[r²SCAN] Nb₅Pd₄As₄ (I4/m): lattice constant a = 10.55 Å, lattice constant c = 3.778 Å, density = 9.393 g/cm³, mean distance to the nearest neighbour = 2.527 Å, shortest distance between two atoms = 2.448 Å; vs lab value: a = 10.446, c = 3.787 Å (diffraction)